Calculated properties

We ran r²SCAN on Ca$_3$Ni$_8$ScO$_{16}$ (calcium nickel scandium oxide) in No. 6 and found that its maximum local magnetic moment is 1.31 μB, its magnetisation μ$_{0M}$ is 0.39 T, its absolute value of the spin polarization at E$_F$ is 100 % and its magnetic energy difference ΔE = E$_{other}$ − E$_{FM}$ (lowest-energy other order) is 8 meV per magnetic atom.

We ran Meep, on r²SCAN with the gap of HSE06 on wurtzite-derived Mg2SbN3 in Cmc21 (gap: HSE06, wavelength: 193, period: 100, width: 30, height: 150) and found that its WGP extinction ratio at 193 nm is 36.3 dB and its wire grid polarizer transmission (193 nm) is 20 %.

We ran r²SCAN+D4 on Ge$_2$SiAs in No. 166 and found that its shear modulus G is 35 GPa and its tensile modulus is 83 GPa.

We ran Boltzmann equation in the hybrid HSE06 on Li2WN2 in P63/mmc (temperature: 300) and found that its average lattice thermal conductivity at room temperature from the Boltzmann transport equation (HSE06) is 71.29 W/(m·K), its lattice thermal conductivity along the least conductive direction at room temperature (BTE, HSE06) is 13.79 W/(m·K), its ratio of maximum to minimum directional lattice thermal conductivity at room temperature from the Boltzmann transport equation with HSE06 is 7.25, its average phonon linewidth as a percentage of frequency at room temperature from a BTE calculation at the HSE06 level is 0.33 % and its off-diagonal share of the lattice thermal conductivity at room temperature in an HSE06 BTE calculation is 0.15 %.

We ran r²SCAN+U on Li3UF6 in P21/m and found that its heat of formation is -3.47 eV/atom.

We ran r²SCAN on Ba$_2$Mg$_3$F$_{10}$ (barium magnesium fluoride) in No. 12 and found that its heat of formation is -3.99 eV/atom.

We ran r²SCAN on a (110) slab of Zr$_2$Co$_6$B (zirconium cobalt boride) in No. 225 and found that its γ$_{surf}$ is 2.68 J m⁻².

We ran HSEsol on rock-salt AgF in No. 225 and found that its theoretical E$_g$ is 1.15 eV. In experiments on it, the band gap is 2.8 eV (rocksalt, indirect).

When Li5Ag4Sb3 in I-4m2 is calculated with Meep, on r²SCAN, the WGP extinction ratio at 365 nm is 44.6 dB and the wire grid polarizer transmission (365 nm) is 62 %.

We ran r²SCAN on NbGe (niobium germanide) in No. 63 and found that its mass density is 8.22 g/cc, its decomposition energy ΔE$_d$ (compound minus competing phases) is 185 meV atom⁻¹, its cohesive energy (E$_{coh}$) is 5.43 eV/atom and its electronic density of states at the Fermi level N(E$_F$) is 0.65 per eV per atom.

When Be5Si2N6 in Pmma is calculated with Slack's formula on r²SCAN's elastic constants, the phonon thermal conductivity at room temperature (Slack model) is 57.2 W/(m·K).

When a (10$\bar{1}$1) slab of Ta$_4$C$_3$ (tantalum carbide) in No. 160 is calculated with r²SCAN, the γ$_{surf}$ is 2.70 J m⁻².

We ran r²SCAN+rVV10 on NbTe$_3$Br in No. 15 and found that its volume is 31.9 Å³ per atom.

When ZrSnF$_6$ (zirconium tin fluoride) in No. 148 is calculated with r²SCAN+rVV10, the heat of formation is -3.38 eV/atom.

We ran r²SCAN+U on K9NaNi5O10 in I4 and found that its bulk elastic modulus is 35 GPa.

We ran r²SCAN on a (11$\bar{2}$0) slab of Li-Ni-Ga compound LiNiGa in No. 164 (spin polarisation off) and found that its electron work function is 4.17 eV.

We ran r²SCAN, at 300 K with vibrations on orthorhombic perovskite CeBaO$_3$ in No. 62 and found that its equilibrium volume at room temperature (r2SCAN + phonons) is 17.33 Å³ per atom. Experimentally, it has a volume of 16.92 Å³/atom (diffraction).

We ran Boltzmann equation in r²SCAN on Al$_2$ZnSi$_4$P$_2$S in No. 160 (temperature: 300, grain: 20) and found that its average κ$_L$ at room temperature (BTE, r2SCAN) is 21.05 W/(m·K), its κ$_{lat}$ along the lowest-conductivity axis (T = 300 K, BTE, r²SCAN) is 9.77 W/(m·K), its κ$_L$,max/κ$_L$,min at room temperature (r2SCAN, BTE) is 2.73, its average phonon linewidth-to-frequency ratio at room temperature from the Boltzmann transport equation with r2SCAN is 0.69 %, its fraction of the phonon thermal conductivity carried by interband tunneling at room temperature (r2SCAN BTE) is 0.64 % and its direction-averaged κ$_L$ (r2SCAN, phonon BTE, 300 K, grain size 20 nm) is 6.17 W/(m·K).

When a (0001) slab of NiFe$_2$PdO$_6$ (nickel iron palladium oxide) in No. 146 is calculated with r²SCAN+U, the γ$_{surf}$ is 1.24 J m⁻².

When LiBa$_2$InTe$_3$ (lithium barium indium telluride) in No. 156 is calculated with r²SCAN+rVV10, the bulk elastic modulus is 23 GPa.

We ran DD-RSH-CAM with spin-orbit coupling on AlAgTeSe in No. 24 and found that its theoretical E$_g$ is 2.32 eV.

We ran r²SCAN+rVV10 on InCs$_2$AsTe in No. 46 and found that its volume is 42.5 Å³ per atom.

We ran Boltzmann equation in r²SCAN on Cs$_5$SnP$_3$ (cesium tin phosphide) in No. 62 (temperature: 300) and found that its average phonon linewidth-to-frequency ratio at room temperature from the Boltzmann transport equation with r2SCAN is 9.60 %.

We ran r²SCAN on ordered Mg$_{0.8}$Cd$_{0.2}$S in No. 87 and found that its mass density is 3.37 g/cc, its decomposition energy ΔE$_d$ (compound minus competing phases) is 30 meV atom⁻¹ and its cohesive energy (E$_{coh}$) is 3.74 eV/atom.